Simulation summary

Within PBEsol on HSE06 bands + SOC, BaSrTe2 [R3m, rhombohedral] is found to have an electron mobility at 300 K (mean over directions) of 36.14 cm²/(V s), an electron mobility at 300 K (in the basal plane) of 38.42 cm²/(V s), an electron mobility at 300 K (along c) of 31.59 cm²/(V s), a hole mobility at 300 K (mean over directions) of 39.61 cm²/(V s), a hole mobility at 300 K (in the basal plane) of 25.15 cm²/(V s) and a hole mobility at 300 K (along c) of 68.52 cm²/(V s). sodium hydrogen selenide [R3m, rhombohedral] was studied in PBEsol on HSE06 bands + SOC, where its electron mobility at 300 K (mean over directions) equals 65.46 cm²/(V s), its electron mobility at 300 K (in the basal plane) equals 65.48 cm²/(V s) and its electron mobility at 300 K (along c) equals 65.43 cm²/(V s). Within PBEsol on HSE06 bands + SOC, SnSi3 [P-4m2, tetragonal] (under an applied pressure of 2 GPa) (remark: doubtful) is found to have an electron mobility at 300 K (mean over directions) of 2033 cm²/(V s), an electron mobility at 300 K (in the basal plane) of 1417 cm²/(V s), an electron mobility at 300 K (along c) of 3264 cm²/(V s), a hole mobility at 300 K (mean over directions) of 3644 cm²/(V s), a hole mobility at 300 K (in the basal plane) of 3639 cm²/(V s) and a hole mobility at 300 K (along c) of 3654 cm²/(V s). Within PBEsol on HSE06 bands + SOC, BaTiN2 [P4/nmm, tetragonal] is found to have an electron mobility at 300 K (mean over directions) of 125.4 cm²/(V s), an electron mobility at 300 K (in the basal plane) of 188.1 cm²/(V s), a hole mobility at 300 K (mean over directions) of 20.79 cm²/(V s), a hole mobility at 300 K (in the basal plane) of 31.12 cm²/(V s) and a hole mobility at 300 K (along c) of 0.114 cm²/(V s). ScAlN2 [R-3m, rhombohedral] ((0001) plane strained biaxially by +1%) was studied in PBEsol on HSE06 bands + SOC, where its electron mobility at 300 K (mean over directions) equals 394.6 cm²/(V s), its electron mobility at 300 K (in the strained plane, on average) equals 435.8 cm²/(V s) and its electron mobility at 300 K (normal to the strained plane) equals 312.1 cm²/(V s). Within PBEsol on HSE06 bands + SOC, MgZnO2 [P4/mmm, tetragonal] (under an applied pressure of 15 GPa) is found to have an electron mobility at 300 K (mean over directions) of 383.1 cm²/(V s), an electron mobility at 300 K (in the basal plane) of 384.5 cm²/(V s) and an electron mobility at 300 K (along c) of 380.4 cm²/(V s). Within PBEsol on HSE06 bands + SOC, K2NaSb [F-43m, cubic] is found to have an electron mobility at 300 K (mean over directions) of 312.9 cm²/(V s). SnSi2 [I-4m2, tetragonal] ((001) plane strained biaxially by -1%) was studied in PBEsol on HSE06 bands + SOC (remark: doubtful), where its electron mobility at 300 K (mean over directions) equals 482.2 cm²/(V s), its electron mobility at 300 K (in the strained plane, on average) equals 661.3 cm²/(V s), its electron mobility at 300 K (normal to the strained plane) equals 123.9 cm²/(V s) and its hole mobility at 300 K (normal to the strained plane) equals 4794 cm²/(V s). GaAl2N3 [I4/mmm, tetragonal] ((001) plane strained biaxially by +0.8%) was studied in PBEsol on HSE06 bands + SOC, where its electron mobility at 300 K (mean over directions) equals 321.8 cm²/(V s), its electron mobility at 300 K (in the strained plane, on average) equals 347.5 cm²/(V s), its electron mobility at 300 K (normal to the strained plane) equals 270.3 cm²/(V s), its hole mobility at 300 K (mean over directions) equals 142.9 cm²/(V s), its hole mobility at 300 K (in the strained plane, on average) equals 127.8 cm²/(V s) and its hole mobility at 300 K (normal to the strained plane) equals 173.0 cm²/(V s). AuAlS2 [R-3m] (+1% biaxial strain in the (0001) plane) was studied in PBEsol on HSE06 bands + SOC, where its electron mobility at 300 K (mean over directions) equals 447.7 cm²/(V s), its electron mobility at 300 K (in the strained plane, on average) equals 455.4 cm²/(V s), its electron mobility at 300 K (normal to the strained plane) equals 432.4 cm²/(V s), its hole mobility at 300 K (mean over directions) equals 50.09 cm²/(V s), its hole mobility at 300 K (in the strained plane, on average) equals 47.32 cm²/(V s) and its hole mobility at 300 K (normal to the strained plane) equals 55.63 cm²/(V s). gallium(II) sulfide [R3m, rhombohedral] ((0001) plane strained biaxially by -1.5%) was studied in PBEsol on HSE06 bands + SOC, where its electron mobility at 300 K (mean over directions) equals 92.56 cm²/(V s), its electron mobility at 300 K (in the strained plane, on average) equals 94.77 cm²/(V s), its electron mobility at 300 K (normal to the strained plane) equals 88.14 cm²/(V s), its hole mobility at 300 K (mean over directions) equals 55.59 cm²/(V s), its hole mobility at 300 K (in the strained plane, on average) equals 14.52 cm²/(V s) and its hole mobility at 300 K (normal to the strained plane) equals 137.8 cm²/(V s). In experiments on GaS (P63/mmc), the electron mobility is 25 cm²/(V s) (single crystal, 298 K, Hall mobility, n-type, under illumination, photo-Hall effect). In experiments on unstrained GaS (P63/mmc), the hole mobility is 80 cm²/(V s). 2H-tin disulfide [P-3m1, trigonal] was studied in PBEsol on HSE06 bands + SOC, where its electron mobility at 300 K (mean over directions) equals 53.75 cm²/(V s), its electron mobility at 300 K (in the basal plane) equals 63.47 cm²/(V s) and its electron mobility at 300 K (along c) equals 34.31 cm²/(V s). In the lab, SnS2 (P-3m1) shows an electron mobility of 50 cm²/(V s) (single crystal). Within PBEsol on HSE06 bands + SOC, 3R-MoSSe [R3m] (at 4 GPa) is found to have an electron mobility at 300 K (mean over directions) of 232.4 cm²/(V s), an electron mobility at 300 K (in the basal plane) of 213.4 cm²/(V s), an electron mobility at 300 K (along c) of 270.4 cm²/(V s), a hole mobility at 300 K (mean over directions) of 319.7 cm²/(V s), a hole mobility at 300 K (in the basal plane) of 407.4 cm²/(V s) and a hole mobility at 300 K (along c) of 144.3 cm²/(V s). Within PBEsol on HSE06 bands + SOC, ZrS3 [P21/m] (-2.4% biaxial strain in the (001) plane) is found to have an electron mobility at 300 K (mean over directions) of 84.33 cm²/(V s), an electron mobility at 300 K (in the strained plane, on average) of 106.8 cm²/(V s), an electron mobility at 300 K (normal to the strained plane) of 39.34 cm²/(V s), a hole mobility at 300 K (mean over directions) of 52.82 cm²/(V s), a hole mobility at 300 K (in the strained plane, on average) of 72.03 cm²/(V s) and a hole mobility at 300 K (normal to the strained plane) of 14.41 cm²/(V s). In experiments on ZrS3 (P21/m), the electron mobility is 10.3 cm²/(V s) (2.3e+16 carriers per cm³, 289 K, Hall mobility, Hall effect). Within PBEsol on HSE06 bands + SOC, Zn2GeSiN4 [I-42m, tetragonal] (uniaxially strained by -3% along [001]) is found to have an electron mobility at 300 K (mean over directions) of 804.5 cm²/(V s), an electron mobility at 300 K (along the stress) of 625.1 cm²/(V s), an electron mobility at 300 K (across the stress, on average) of 894.2 cm²/(V s), a hole mobility at 300 K (mean over directions) of 37.92 cm²/(V s), a hole mobility at 300 K (along the stress) of 28.26 cm²/(V s) and a hole mobility at 300 K (across the stress, on average) of 42.75 cm²/(V s). Ca2SeTe [P4/mmm, tetragonal] was studied in PBEsol on HSE06 bands + SOC, where its electron mobility at 300 K (mean over directions) equals 63.05 cm²/(V s), its electron mobility at 300 K (in the basal plane) equals 74.30 cm²/(V s), its electron mobility at 300 K (along c) equals 40.56 cm²/(V s), its hole mobility at 300 K (mean over directions) equals 50.57 cm²/(V s), its hole mobility at 300 K (in the basal plane) equals 57.69 cm²/(V s) and its hole mobility at 300 K (along c) equals 36.33 cm²/(V s). InGaP2 [P3m1, trigonal] was studied in PBEsol on HSE06 bands + SOC, where its electron mobility at 300 K (mean over directions) equals 2306 cm²/(V s), its electron mobility at 300 K (in the basal plane) equals 2533 cm²/(V s), its electron mobility at 300 K (along c) equals 1852 cm²/(V s), its hole mobility at 300 K (mean over directions) equals 175.8 cm²/(V s), its hole mobility at 300 K (in the basal plane) equals 208.1 cm²/(V s) and its hole mobility at 300 K (along c) equals 111.0 cm²/(V s). Experiment gives Ga0.5In0.5P (alloy, F-43m) an electron mobility of 3000 cm²/(V s) (2e+15 carriers per cm³, 300 K, n-type, undoped) and a hole mobility of 40 cm²/(V s) (1e+18 carriers per cm³, 300 K, p-type, Zn-doped). wurtzite BP [P63mc] was studied in PBEsol on HSE06 bands + SOC (remark: doubtful), where its electron mobility at 300 K (mean over directions) equals 3582 cm²/(V s), its electron mobility at 300 K (in the basal plane) equals 2838 cm²/(V s), its electron mobility at 300 K (along c) equals 5068 cm²/(V s), its electron mobility at 300 K (along the stress) equals 2838 cm²/(V s), its electron mobility at 300 K (across the stress, on average) equals 3953 cm²/(V s) and its hole mobility at 300 K (mean over directions) equals 2028 cm²/(V s). Experiment gives BP (sphalerite, low-temperature, F-43m) a hole mobility of 70 cm²/(V s) (298 K). Experiment gives BP (zincblende, F-43m) an electron mobility of 120 cm²/(V s), an electron mobility of 120 cm²/(V s) (300 K, drift mobility) and an electron mobility of 40 cm²/(V s) (300 K, approximate). Within PBEsol on HSE06 bands + SOC, BeCdSeTe [Pmm2] is found to have an electron mobility at 300 K (mean over directions) of 467.5 cm²/(V s), an electron mobility at 300 K (along the stress) of 468.8 cm²/(V s), an electron mobility at 300 K (across the stress, on average) of 466.9 cm²/(V s), a hole mobility at 300 K (mean over directions) of 129.6 cm²/(V s), a hole mobility at 300 K (along the stress) of 89.78 cm²/(V s) and a hole mobility at 300 K (across the stress, on average) of 149.5 cm²/(V s). magnesium germanium nitride [R3m, rhombohedral] was studied in PBEsol on HSE06 bands + SOC, where its electron mobility at 300 K (mean over directions) equals 903.3 cm²/(V s), its electron mobility at 300 K (in the basal plane) equals 1002 cm²/(V s) and its electron mobility at 300 K (along c) equals 705.2 cm²/(V s). Ba2AuSb [Fm-3m] (+4.5% biaxial strain in the (001) plane) was studied in PBEsol on HSE06 bands + SOC, where its electron mobility at 300 K (mean over directions) equals 239.2 cm²/(V s), its electron mobility at 300 K (in the strained plane, on average) equals 290.4 cm²/(V s), its electron mobility at 300 K (normal to the strained plane) equals 136.6 cm²/(V s), its hole mobility at 300 K (mean over directions) equals 63.61 cm²/(V s), its hole mobility at 300 K (in the strained plane, on average) equals 38.77 cm²/(V s) and its hole mobility at 300 K (normal to the strained plane) equals 113.3 cm²/(V s). ScAl3N4 [Pm, monoclinic] ((100) plane strained biaxially by +3%) was studied in PBEsol on HSE06 bands + SOC, where its electron mobility at 300 K (mean over directions) equals 337.3 cm²/(V s), its electron mobility at 300 K (in the strained plane, on average) equals 418.2 cm²/(V s), its electron mobility at 300 K (normal to the strained plane) equals 175.5 cm²/(V s), its hole mobility at 300 K (mean over directions) equals 32.34 cm²/(V s), its hole mobility at 300 K (in the strained plane, on average) equals 18.16 cm²/(V s) and its hole mobility at 300 K (normal to the strained plane) equals 60.70 cm²/(V s). Within PBEsol on HSE06 bands + SOC, Sr2PbSe3 [P-3m1] is found to have an electron mobility at 300 K (mean over directions) of 64.77 cm²/(V s), an electron mobility at 300 K (in the basal plane) of 79.07 cm²/(V s) and an electron mobility at 300 K (along c) of 36.16 cm²/(V s). half-Heusler HfPdSn [F-43m, cubic] ((111) plane strained biaxially by -2.4%) was studied in PBEsol on HSE06 bands + SOC, where its electron mobility at 300 K (mean over directions) equals 246.0 cm²/(V s), its electron mobility at 300 K (in the strained plane, on average) equals 230.7 cm²/(V s), its electron mobility at 300 K (normal to the strained plane) equals 276.6 cm²/(V s), its hole mobility at 300 K (mean over directions) equals 174.0 cm²/(V s), its hole mobility at 300 K (in the strained plane, on average) equals 212.9 cm²/(V s) and its hole mobility at 300 K (normal to the strained plane) equals 95.97 cm²/(V s). GeO [P213] was studied in PBEsol on HSE06 bands + SOC, where its electron mobility at 300 K (mean over directions) equals 24.22 cm²/(V s). Within PBEsol on HSE06 bands + SOC, orthorhombic indium monosulfide is found to have an electron mobility at 300 K (mean over directions) of 189.1 cm²/(V s) and a hole mobility at 300 K (mean over directions) of 138.4 cm²/(V s). Experiment gives it an electron mobility of 50 cm²/(V s) (single crystal, 295 K, Hall mobility, Hall effect). BeZn3Se4 [P-43m] was studied in PBEsol on HSE06 bands + SOC, where its electron mobility at 300 K (mean over directions) equals 612.9 cm²/(V s) and its hole mobility at 300 K (mean over directions) equals 60.96 cm²/(V s). Within PBEsol on HSE06 bands + SOC, SiGe [Pmma, orthorhombic] ((010) plane strained biaxially by +3%) (remark: doubtful) is found to have an electron mobility at 300 K (mean over directions) of 42170 cm²/(V s), an electron mobility at 300 K (in the strained plane, on average) of 55170 cm²/(V s), a hole mobility at 300 K (mean over directions) of 2863 cm²/(V s), a hole mobility at 300 K (in the strained plane, on average) of 1112 cm²/(V s) and a hole mobility at 300 K (normal to the strained plane) of 6366 cm²/(V s). Cd2SeTe [P-4m2, tetragonal] was studied in PBEsol on HSE06 bands + SOC, where its electron mobility at 300 K (mean over directions) equals 966.9 cm²/(V s), its electron mobility at 300 K (in the basal plane) equals 957.0 cm²/(V s), its electron mobility at 300 K (along c) equals 986.7 cm²/(V s), its hole mobility at 300 K (mean over directions) equals 81.19 cm²/(V s), its hole mobility at 300 K (in the basal plane) equals 92.77 cm²/(V s) and its hole mobility at 300 K (along c) equals 58.05 cm²/(V s). Within PBEsol on HSE06 bands + SOC, ZrSSe [P3m1, trigonal] ((0001) plane strained biaxially by +3%) is found to have an electron mobility at 300 K (mean over directions) of 14.04 cm²/(V s), an electron mobility at 300 K (in the strained plane, on average) of 18.77 cm²/(V s), an electron mobility at 300 K (normal to the strained plane) of 4.581 cm²/(V s), a hole mobility at 300 K (mean over directions) of 31.83 cm²/(V s), a hole mobility at 300 K (in the strained plane, on average) of 18.83 cm²/(V s) and a hole mobility at 300 K (normal to the strained plane) of 57.83 cm²/(V s). trigonal Se [P3121] (+3.38% shear strain between [0001] and [1-100]) was studied in PBEsol on HSE06 bands + SOC, where its electron mobility at 300 K (mean over directions) equals 302.8 cm²/(V s) and its hole mobility at 300 K (mean over directions) equals 98.08 cm²/(V s). In experiments on Se (trigonal, P3121), the hole mobility is 0.15 cm²/(V s) (single crystal, 1e+14 carriers per cm³, 298 K, Hall mobility, approximate, thermally activated mobility, not lattice-limited, Hall effect and conductivity). In experiments on unstrained Se (P3121), the electron mobility is 2 cm²/(V s) (293 K). Within PBEsol on HSE06 bands + SOC, GaBNP [Pmc2_1, orthorhombic] (uniaxially strained by -2.4% along [100]) is found to have an electron mobility at 300 K (mean over directions) of 374.8 cm²/(V s), an electron mobility at 300 K (along the stress) of 262.7 cm²/(V s), an electron mobility at 300 K (across the stress, on average) of 430.9 cm²/(V s), a hole mobility at 300 K (mean over directions) of 192.0 cm²/(V s), a hole mobility at 300 K (along the stress) of 449.2 cm²/(V s) and a hole mobility at 300 K (across the stress, on average) of 63.34 cm²/(V s).